Calculated properties

Crystal  Space group  System  Method  Remark  Calculated E_g [eV]  experiment
Sc2O  P-3m1  (11-20) surface, 8.0 Å film  LDA  -  0.00  -
KInSbH(11-20) surface  R3m, no. 160  6.8 Å thick film  r²SCAN  -  0.70  -
Pb3CdTe4  R-3m, no. 166  -  HSE06  -  0.78  -
ordered Rb0.5K2.5As(11-20) surface  P3m1, no. 156  11.5 Å thick film  r²SCAN  -  0.24  -
Y3MnAl3Ge2(10-10) surface  P-62m, no. 189  17.9 Å thick film  optB88-vdW  not the ground state  0.00  -
ordered Ge0.2Si0.8(101) surface  I4_1/amd, no. 141  H-passivated thin film, t = 11.5 Å  MS-B86bl  -  1.27  Ge0.2Si0.8 (alloy, amorphous): optical gap = 1.62 eV (film, hydrogenated (a-Si1-xGex:H), glow discharge)
ZnAl3  -  thin film exposing the (110) face, ≈8-Å-thick layer, film plane {100} in the underlying cubic frame  HSE06  -  0.00  -
BaIn3Bi  -  thin film exposing the (100) face, thickness ~7 Å, Ga replacing the outermost In atoms  HSE06  -  0.00  -
MgHfZrPd(110) surface  P4mm, no. 99  11.5 Å thick film  HSE06  -  0.00  -
Sr4Te3  R-3m  -  HSE06  -  0.00  -
NaBaAgSnSe4  I-4, no. 82  -  optB88-vdW  -  0.75  -
SrMgSi(100) surface  Pnma, no. 62  15.5 Å thick film  r²SCAN  -  0.15  -
Ti3Rh2Pd(110) surface  P4/mmm, no. 123  8.2 Å thick film  rMS-RPBEl  -  0.00  -
K2CaSn2S4  C2/m  (100) surface, 19.5 Å film  WC  -  1.10  -
Ti3Co2Ga3  P-62m, no. 189  -  LDA  -  0.00  -
Ba2Zn2Al  C2/m  (010) surface, 7.4 Å film  r²SCAN  -  0.00  -
Ba2AuCu  -  (11-20) film, about 9 Å thick, with Hg for the outermost Au  LDA  -  0.00  -
AuGaSe2  Pna21  -  HSE06  -  2.18  -
VTaC2  C2/m  (100) surface, 6.5 Å film  HSE06  -  0.00  -
Cs4IrO4(010) surface  C2/m, no. 12  13.3 Å thick film  HSE06  -  1.89  -
V5Mo4(110) surface  I4/mmm, no. 139  6.4 Å thick film  optPBE-vdW  -  0.00  -
Ti2RuSi2  P4/mbm, no. 127  -  HSE06  -  0.00  -
Au5Ag  -  thin film exposing the (10-10) face, approximately 9 Å in thickness, {11-20}-oriented in the parent hexagonal frame, copper in place of the outermost gold  HSE06  -  0.00  -
Ta2WMn(110) surface  Fm-3m, no. 225  4.4 Å thick film  r²SCAN  -  0.00  -
Rb2TiBr2Cl4  I4/mmm, no. 139  -  r²SCAN  -  2.06  -
SrGeF  C2/m, no. 12  -  GW (G0W0 from r2SCAN)  -  1.39  -
Sc4PdZnGa2  -  thin film exposing the (11-20) face, approx. thickness: 9 Å, orientation: {110} (parent cubic basis), substitution: Sn for outermost Ga  HSE12s  -  0.00  -
CrSbS3  Pnma  (001) surface, 18.8 Å film  HSE06  -  1.75  bulk CrSbS3 (Pnma): band gap = 0.9 eV (resistivity against temperature)
AgF(10-10) surface  P6_3/mmc, no. 194  13.2 Å thick film  HSE06  doubtful  1.03  bulk AgF (rocksalt, Fm-3m): band gap = 2.8 eV (indirect)
V5Ir4Pt  P4/mmm  (101) surface, 10.7 Å film  optB88-vdW  -  0.00  -
ScZr5N6(010) surface  C2/m, no. 12  9.6 Å thick film  HSE06  -  0.00  -
K4CdBi2  R-3m  (11-20) surface, 9.1 Å film  r²SCAN  -  0.45  -